According to HSE06, EuTc2O8 in P-3m1 has a calculated band gap of 0.45 eV. According to r2SCAN, ScCrPt4Ga2 in P4/mmm has a formation energy of -0.81 eV per atom. According to r2SCAN, Ca4ScSn3 in I4/mcm has a plasma frequency of 2.22 eV, a rms Fermi velocity of 5.48 ×10⁵ m/s, a resistivity times mean free path of 79.8 ×10⁻¹⁶ Ω m², a lowest plasma frequency of 0.51 eV, a highest plasma frequency of 3.78 eV and a resistivity times mean free path along best axis of 30.8 ×10⁻¹⁶ Ω m². At the r2SCAN level, the 193Ir Mössbauer spectrum of Y4IrSi3 in Pmm2 shows an isomer shift against Ir metal (Ir) of 1.66 mm/s. According to r2SCAN, RhRuSiZn in F4̄3m has a mean Bader charge (Ru) of -0.57 e, a mean Bader charge (Rh) of -0.68 e, a mean Bader charge (Zn) of 0.55 e and a mean Bader charge (Si) of 0.70 e. According to r2SCAN, Au₃Ga₂Mg₂ in C2/m has a volume of 18.7 Å³ per atom. According to r2SCAN, Ag₈Ga₄Mg in C2/m has an interband ε2 (0.5 eV) of 122, an interband ε2 (0.75 eV) of 77, an interband ε2 (1 eV) of 42, an interband ε2 (1.25 eV) of 26, an interband ε2 (1.5 eV) of 20 and an interband ε2 (2 eV) of 16. At the r2SCAN+rVV10 level, CsI₃Li₂ in Cmcm shows a quadrupole coupling size (Li) of 0.052 MHz and a highest NQR line (Li) of 0.029 MHz. At the r2SCAN+U shifted to the HSE06 gap level, Be₂F₈KMo in R3̄ shows a refractive index at 589 nm (across c) of 1.47 and a refractive index at 589 nm (along c) of 1.48. At the r2SCAN+rVV10 level, Ra₄S₆U in R3̄c shows a mean Bader charge (Ra) of 1.51 e, a mean Bader charge (U) of 2.06 e and a mean Bader charge (S) of -1.35 e. According to r2SCAN+rVV10, EuKPSe₄ in Pnma has a volume of 28.7 Å³ per atom. In the lab, it shows a volume of 30.28 Å³/atom (170 K, diffraction). According to r2SCAN+rVV10, DyK₂TbTe₄ in P2/m has a nearest neighbours (Dy–Te) of 3.09 Å, a nearest neighbours (Tb–Te) of 3.10 Å and a nearest neighbours (K–Te) of 3.47 Å. According to r2SCAN, In₂N₂Ti₃Zr in P3m1 has a mean interband ε2 from 800 to 2500 nm of 32. At the r2SCAN level, LaScNi2P2 in P-3m1 shows a colour CIELAB (L*) of 71, a colour CIELAB (a*) of 0.00, a colour CIELAB (b*) of 0.00 and a colour CIELAB (C*) of 0.00. At the r2SCAN+rVV10 level, AsMnSe₄ in C2/m shows a magnetisation of 0.21 T and a spin polarisation at Fermi level of -28 %. At the r2SCAN level, FeNi₆Pt₂ in C2/m shows a formation energy of -0.09 eV per atom.